Computed values

cubic ScMoCr4 in F-43m, substitutional Co impurity at the Cr site, 25% Co substitution by rMS-RPBEl -> density of states within about 0.4 eV of the Fermi energy 1.160 states/eV per atom
tetragonal LaRhAsO in P4/nmm, neutral Rh monovacancy, 32 atoms/cell by rMS-RPBEl -> density of states within about 0.4 eV of the Fermi energy 0.384 states/eV per atom
Sr2Rh5Zn5 in Pmmm, neutral Rh-on-Zn antisite (next to 4 Rh and 4 Zn), 24-atom cell by DFT-r2SCAN -> density of states within about 0.4 eV of the Fermi energy 0.743 states/eV per atom
trigonal YAuSi in P31m, substitutional Li impurity at the Au site, 1 out of 9 by mBEEF -> density of states within about 0.4 eV of the Fermi energy 0.180 states/eV per atom
Nb3CN2 in P-6m2, neutral C vacancy, 48-atom cell by DFT-HSE06 -> density of states within about 0.4 eV of the Fermi energy 0.300 states/eV per atom
triclinic In6As5Sb in P-1, substitutional Ge impurity at the As site (site 2 of 3), 1 out of 10 by DFT-r2SCAN -> density of states within about 0.4 eV of the Fermi energy 0.471 states/eV per atom
tetragonal Ti4CoSn in P4/mcc, substitutional In impurity at the Sn site, 1 out of 4 by DFT-HSE06 -> density of states within about 0.4 eV of the Fermi energy 0.846 states/eV per atom
cubic V3W in Fm-3m by DFT-PBEsol -> density of states within about 0.4 eV of the Fermi energy 1.333 states/eV per atom
tetragonal Ru2Rh3CoAl6 in I4/mmm by DFT-r2SCAN (remark: doubtful) -> density of states within about 0.4 eV of the Fermi energy 0.259 states/eV per atom
SrLa5In6 in Immm by DFT-r2SCAN -> density of states within about 0.4 eV of the Fermi energy 0.642 states/eV per atom
tetragonal CaScSb in I4/mmm, neutral Sc monovacancy, 30 atoms/cell by optB86b-vdW -> density of states within about 0.4 eV of the Fermi energy 0.904 states/eV per atom
CaIrSn in P31m, In substituting for Sn, 1 in 9 by TM -> density of states within about 0.4 eV of the Fermi energy 0.500 states/eV per atom
trigonal Ti2Ru3Ga in P-3m1 by MS-B86bl -> density of states within about 0.4 eV of the Fermi energy 0.568 states/eV per atom
Co2B in I4/mcm by DFT-PBEsol -> density of states within about 0.4 eV of the Fermi energy 1.054 states/eV per atom, spin polarization near E_F -47.82 %, largest local magnetic moment (spin contribution) 0.970 μ_B [expt.: ordered moment = 0.8 μB (tetragonal CuAl2-type, for Co)]
tetragonal Ba2AgZn4Al3 in P-4m2, neutral Ag monovacancy, 40 atoms/cell by v2-sregTM -> density of states within about 0.4 eV of the Fermi energy 0.527 states/eV per atom
hexagonal TaWS4 in P-6m2 by LAK -> density of states within about 0.4 eV of the Fermi energy 0.328 states/eV per atom
tetragonal Hf2NbPd9 in P4/mmm, neutral Hf monovacancy, 24 atoms/cell by DFT-PBEsol -> density of states within about 0.4 eV of the Fermi energy 0.303 states/eV per atom
rhombohedral La6NbO12 in R-3, substitutional Ca impurity at the La site, 1 out of 12 by DFT-PBEsol (remark: doubtful: the average over energy may be far from the value at the Fermi level itself, and can even change the other way) -> density of states within about 0.4 eV of the Fermi energy 0.857 states/eV per atom
Y4SeS2 in R-3m by DFT-r2SCAN -> density of states within about 0.4 eV of the Fermi energy 0.534 states/eV per atom
monoclinic In4Se3S2 in C2/m, substitutional Sb impurity at the Se site (5-fold site), 16.7% Sb substitution by BEEF-vdW -> density of states within about 0.4 eV of the Fermi energy 0.236 states/eV per atom
hexagonal Hf4AlC3 in P6_3/mmc, substitutional N impurity at the C site (site 1 of 2), 16.7% N substitution by DFT (LDA) -> density of states within about 0.4 eV of the Fermi energy 0.295 states/eV per atom
rhombohedral Co3Ga3Ge in R-3m, neutral Co-on-Ge antisite, 28 atoms/cell by BLYP -> density of states within about 0.4 eV of the Fermi energy 0.693 states/eV per atom, spin polarization near E_F -19.70 %, total magnetic moment per cell 5.907 μ_B, largest local magnetic moment (spin contribution) 1.460 μ_B
triclinic SnGe13 in P1, neutral Sn interstitial, 28 atoms/cell by r²SCAN+rVV10 (remark: doubtful: a label or description may not fit the structure that was computed) -> density of states within about 0.4 eV of the Fermi energy 0.140 states/eV per atom
hexagonal Ti4GaSn in P-6m2, substitutional Ge impurity at the Ga site, 1 out of 6 by DFT-PBEsol -> density of states within about 0.4 eV of the Fermi energy 0.978 states/eV per atom